Calculated properties

RuPdSrGe2 in F222 by HSE -> calculated E_gap 0.00 eV
Ag4NiCo in P4/mmm, using the CoNiCu4 cell parameters by r²SCAN -> net spin moment 0.26 Bohr magnetons per atom
Cs2AlCl5 in I4mm by r2SCAN+D4 -> E_form -2.14 eV/atom
GeSbS3 in R-3 by SevenNet-l3i5+D3(BJ) (machine-learned potential) -> wavenumber of the lowest-lying optical phonon at the Brillouin zone centre (negative if imaginary) 41.57 cm-1
B3P2Sb in Imm2, +3.6% uniaxial strain along [100] by GGA-PBEsol -> distance from B to its farthest first-shell neighbor 2.218 Å, avg. transverse strain εT -0.475 %
GeSb2Se2Te2 in R-3m, (10-10) biaxial strain, ε∥ = +2%, ε⊥ = 0 by GGA-PBEsol (remark: without LO-TO splitting) -> highest optical phonon frequency at Γ 170 cm-1
Cs2TeO4 in I4/mmm by GGA-PBEsol -> harmonic mean of the directional hole effective masses 1.615 m_e, isotropic shear modulus μ (Hill approximation) 30.13 GPa, E_VRH 72.88 GPa, C11 150.5 GPa, C12 26.14 GPa, C13 19.35 GPa
NbWRuC3 in Amm2 by r²SCAN -> mass density 10.91 g/cm^3, average nearest-neighbor distance ⟨dNN⟩ 2.188 Å, unit-cell parameter a 2.831 Å, length of lattice vector b 2.920 Å, c 15.24 Å, mean Ru-site bond distance (CN = 6) 2.186 Å
Ca2SrN2 in P-3m1 by PBEsol on HSE06 bands + spin-orbit coupling -> electron mobility averaged over all directions at room temperature 156.6 cm² V⁻¹ s⁻¹, 300 K electron mobility parallel to the basal plane 142.2 cm² V⁻¹ s⁻¹, c-axis electron mobility μn (300 K) 185.5 cm² V⁻¹ s⁻¹
Al2PBi in I-42d by PBEsol on HSE06 bands + spin-orbit coupling (remark: doubtful) -> hole mobility perpendicular to the c axis at room temperature 208.9 cm² V⁻¹ s⁻¹, 300 K mobility of holes averaged over directions perpendicular to the stress 208.9 cm² V⁻¹ s⁻¹
NaAlPH in P63mc by r2SCAN+D3(BJ) -> ε∞ (isotropic average) 5.257, polarization-averaged long-wavelength refractive index 2.293, birefringence Δn (ne − no) -0.360
CrMoN in P4/nmm, using the NbCrN cell parameters by r²SCAN (remark: without LO-TO splitting) -> highest optical phonon frequency at Γ 526 cm-1
AlAuNb4C2 in P-6m2 by GGA-PBEsol -> C33 317.4 GPa, C44 113.4 GPa, Voigt-Reuss-Hill Poisson ratio ν_VRH 0.273, longitudinal wave speed cL in a polycrystal 6.218 km/s, polycrystalline transverse sound velocity 3.477 km/s, ΘD (elastic) 472.4 K
NbNaO3 in P4mm by GGA-PBEsol -> mean atomic volume 12.3 Å³ per atom; vs expt.: NbNaO3 (Pbcm): volume 11.92 Å³/atom (diffraction)
zinc blende ScN by r²SCAN -> static dielectric constant 12.5; vs expt.: ScN (Fm-3m): static permittivity 29.5 (film, spectroscopic ellipsometry)
Ga2Zn2Y in I4/mmm by HSE -> E_form -0.46 eV/atom
CsRbThPbS4 in P2/m by GGA-PBEsol -> mean atomic volume 30.1 Å³ per atom
BiCdSrF in P4/nmm, -1% strain applied along the [110] axis by r²SCAN (remark: without LO-TO splitting) -> highest optical phonon frequency at Γ 226 cm-1
Ag2Ga2SeSTe2 in C2, +1% biaxial strain in the (001) plane, other dimensions held by GGA-PBEsol (remark: without LO-TO splitting) -> highest optical phonon frequency at Γ 302 cm-1
Al4PAs3 in Pm by r²SCAN -> calculated E_gap 2.03 eV
ZnHfN2 in R-3m by GGA-PBEsol -> mean atomic volume 11.0 Å³ per atom
TiWGe2 in P-6m2 by GGA-PBEsol -> wavenumber of the lowest-lying optical phonon at the Brillouin zone centre (negative if imaginary) 124.1 cm-1, phonon-limited in-plane resistivity ρab at room temperature 13.52 μΩ cm, phonon-limited resistivity along the c axis at room temperature 26.92 μΩ cm, total EPC strength λ 0.330, conduction-electron mean free path at room temperature 8.570 nm
KNaMgSiS4 in I222 by r²SCAN -> average distance between K and its 14 nearest neighbours 3.367 Å
Cr4NbTi in F-43m by HSE -> E_form 0.63 eV/atom
Rb2AuH5 in I4mm, +3.6% biaxial strain in the (001) plane by r²SCAN -> wavenumber of the lowest-lying optical phonon at the Brillouin zone centre (negative if imaginary) 60.03 cm-1
AgSr2LiP2 in P-6m2 by MACE-MPA-0 (machine-learned potential) -> C44 29.39 GPa, Voigt-Reuss-Hill Poisson ratio ν_VRH 0.247, longitudinal wave speed cL in a polycrystal 4.726 km/s, polycrystalline transverse sound velocity 2.741 km/s, ΘD (elastic) 318.2 K
WTiMo2Te8 in Pmm2, at 1.5 GPa by r2SCAN+rVV10 -> wavenumber of the lowest-lying optical phonon at the Brillouin zone centre (negative if imaginary) 28.14 cm-1
Li2SrS2 in P-3m1 by rev-vdW-DF2 -> wavenumber of the lowest-lying optical phonon at the Brillouin zone centre (negative if imaginary) 155.9 cm-1
AuSr2LiO4 in P4/mmm by HSE03+SOC (remark: without LO-TO splitting) -> highest optical phonon frequency at Γ 648 cm-1
Cd2MgSe3 in P63mc by PET-MAD-S 1.6 (machine-learned potential) -> mean atomic volume 28.0 Å³ per atom
HfFe4Si3 in P4/mmm, (001) biaxial strain, ε = -1% by MS-PBEl -> strain-induced change in total energy 3.804 meV atom⁻¹, half-trace of the in-plane stress tensor (compression negative) -5.203 GPa
AuPt5 in P4/mmm, under 5 GPa pressure by TM -> density of electronic states g(E) within roughly 0.2 eV on either side of the Fermi level 1.429 states/eV per atom